Simulation summary

BiRuO3 in R3m by MACE-MPA-0 (machine-learned potential) -> formation energy -1.00 eV per atom
α-NbPd3 by MACE-MPA-0 (machine-learned potential) -> formation energy -0.43 eV per atom
In2Ga6Se5S3 in P3m1 by SevenNet-0+D3(BJ) (machine-learned potential) -> formation energy -0.59 eV per atom
CdI2-type silicon disulfide by optB88-vdW -> formation energy -0.68 eV per atom; vs experiment: SiS2 (Ibam): formation enthalpy = -250.6 kJ/mol (298 K)
SrAl2NbO6 in R32 by DFT-LDA (remark: doubtful: it includes the strain energy of another functional's geometry) -> formation energy -3.25 eV per atom
SnGe2C in P-6m2 by AM05 -> formation energy 0.49 eV per atom
bismuth scandate in R3m by DFT (PBE) -> formation energy -2.34 eV per atom
strontium iron niobate in P4/mmm by DFT (r2SCAN) -> formation energy -2.87 eV per atom
VSeTe in P-6m2 by r2SCAN+rVV10 (remark: doubtful: it includes the strain energy of another functional's geometry) -> formation energy -0.57 eV per atom
YScGe in I4/mmm by PET-OMat-S (machine-learned potential) -> formation energy -0.75 eV per atom
ordered In0.5Ga0.5Se in P4/ncc by rev-vdW-DF2 -> formation energy -0.53 eV per atom
spinel cadmium aluminate by MACE-MPA-0 (machine-learned potential) -> formation energy -2.58 eV per atom; vs experiment: formation enthalpy = -1917 kJ/mol (298 K, Kubaschewski's thermochemical tables)
CdPbTe2 in P3m1 by DFT (PBEsol) -> formation energy -0.22 eV per atom
Rb2V5O13 in I4mm by PBE+U -> formation energy -2.40 eV per atom
ordered Mg0.25Zn0.75S in Pm by PET-OMat-S (machine-learned potential) -> formation energy -0.96 eV per atom
Pb2YInSe5 in Cmc21 by DFT (PBEsol) -> formation energy -0.89 eV per atom